Computed values

PBEsol+DMFT gives SrFe₂NAs in Cmcm, No. 63 a computed VBM–CBM gap of 0.00 eV.
DFT (PBEsol) gives a (10-10) slab of Ta₂AgAl₃ intermetallic in P6₃/mmc, No. 194 (13.4 Å thick film) a N(E) within ~0.2 eV of E_F of 0.383 states/eV per atom.
DFT (PBEsol) gives a (110) slab of lanthanum oxide (La₂O) in P4/mmm, No. 123 (7.7 Å thick film) a computed VBM–CBM gap of 0.00 eV.
HSE06 hybrid DFT gives Si₇C₃Ge₄ in Cm, No. 8 a N(E) within ~0.4 eV of E_F of 0.045 states/eV per atom.
HSE06 hybrid DFT gives a (110) slab of MoRh₂Al intermetallic in P4/mmm, No. 123 (9.9 Å thick film) a N(E) within ~0.2 eV of E_F of 0.508 states/eV per atom.
DFT (PBEsol) gives a (010) slab of magnesium lead tin selenide (MgPb₂SnSe₄) in C2/m, No. 12 (4.2 Å thick film) an ionization potential of 4.89 eV.
DFT (PBEsol) predicts that a (100) slab of Mg₅Zn₄ intermetallic in I4/mmm, No. 139 (13.1 Å thick film) has a work function of 3.63 eV.
HSE06 hybrid DFT gives Au3TaSe2S2 in Cmm2 a Hill shear modulus of 18.00 GPa, an E_VRH of 45.74 GPa, a mixing enthalpy with respect to P-43m Au₃TaSe₄ and P-43m Au₃TaS₄ of -3.772 meV atom⁻¹, a Poisson's ratio (Voigt–Reuss–Hill average) of 0.270, a longitudinal sound speed in the polycrystalline material of 2.758 km/s and a transverse elastic wave velocity in the polycrystal of 1.547 km/s.
r2SCAN meta-GGA predicts that Te substituting for Se in indium aluminum selenide (InAlSe₂) in I4/mcm, No. 140 (1 of 16 replaced) has an energy of substitution of 0.84 eV.
r2SCAN meta-GGA gives Nb₄VW₃ intermetallic in Cmmm, No. 65 a N(E) within ~0.4 eV of E_F of 0.963 states/eV per atom, a Hill shear modulus of 40.68 GPa, an E_VRH of 115.1 GPa, a mixing enthalpy with respect to Cmmm V₅W₃ and Cmmm Nb₅W₃ of 29.68 meV atom⁻¹, a Poisson's ratio (Voigt–Reuss–Hill average) of 0.414 and a longitudinal sound speed in the polycrystalline material of 4.760 km/s.
HSE06 hybrid DFT gives Zn₅SeTe₄ (100) in I-4m2, No. 119 (8.5 Å thick film) a CBM depth below vacuum of 3.28 eV.
r2SCAN meta-GGA predicts that Mn substituting for Bi in Mg₄Ag₅Bi intermetallic in P4/mmm, No. 123 (1 of 4 replaced) (remark: doubtful) has a N(E) within ~0.4 eV of E_F of 0.247 states/eV per atom.
HSE06 hybrid DFT predicts that a neutral F interstitial in NaLaHf2O6 in Imm2 (30-atom cell) has a max. displacement of host atoms of 0.836 angstrom.
HSE06 hybrid DFT predicts that a (110) film of Ta₅Mo₄Co intermetallic (approximately 9 Å thick, with Ni on the outermost Co sites) has a N(E) within ~0.2 eV of E_F of 0.556 states/eV per atom.
vdW-DF-cx predicts that a (10-10) slab of Nb₂CuZn₃ intermetallic in P6₃/mmc, No. 194 (13.0 Å thick film) has a N(E) within ~0.2 eV of E_F of 0.693 states/eV per atom.
r2SCAN meta-GGA predicts that Fe substituting for Mn in L12 Mn₃Ge in Pm-3m, No. 221 (1 of 24 replaced) has an energy of substitution of -0.05 eV.
DFT (PBEsol) predicts that Ag substituting for Mo in MoAl₅ intermetallic in P6₃22, No. 182 (1 of 6 replaced) has a N(E) within ~0.4 eV of E_F of 0.284 states/eV per atom.
r2SCAN+D3(BJ) predicts that 2H-NbS₂ in P6₃/mmc, No. 194 has a unit cell dimension a of 3.332 angstrom and a lattice parameter c of 11.95 angstrom. When it is measured, a = 3.31, c = 11.89 Å (2H, diffraction).
optB86b-vdW gives Pb substituting for Pt in tetragonal Pt₂Si (1 of 16 replaced) (remark: doubtful: it includes the strain energy of another functional's geometry) an energy of substitution of 3.93 eV.
r2SCAN meta-GGA predicts that BeCd₃S₂Te₂ (11-20) in R3m, No. 160 (8.4 Å thick film) has an ionization potential of 5.84 eV.
MS1 predicts that a (010) film of MgCdS2 (about 13 Å thick, with Hg for the outermost Mg) (remark: doubtful) has a work function of 4.91 eV.
vdW-DF-cx predicts that Nb4V2Mo3 in P-3m1 has a computed VBM–CBM gap of 0.00 eV.
DFT (PBEsol) predicts that rhombohedral NaN₃ (10-10) (8.4 Å thick film) has an ionization potential of 4.10 eV.
HSE06 hybrid DFT predicts that a neutral S vacancy (site 1 of 5) in Sn₂Pt₂S₇Te in Cm, No. 8 (24-atom cell, chemical potentials of the pure elements) (remark: doubtful: it includes the strain energy of another functional's geometry) has an E_f of 1.38 eV.